We ran r²SCAN on Ga<sub>2</sub>Al<sub>4</sub>AsBi<sub>5</sub> (P3m1) ((11-20) plane strained biaxially by +2%) and found that its volume is 31 Å³/atom.
When AlBaBO<sub>3</sub>F<sub>2</sub> (P6<sub>3</sub>/m) is calculated with PBEsol, the volume is 12 Å³/atom. When it is measured, the volume is 12.12 Å³/atom (diffraction).
We ran r²SCAN on Zn<sub>3</sub>HgS<sub>4</sub> (Amm2) (Imm2 site ordering) and found that its volume is 21 Å³/atom.
We ran MS1 on Hg<sub>3</sub>CdTe<sub>4</sub> (Amm2) and found that its volume is 35 Å³/atom.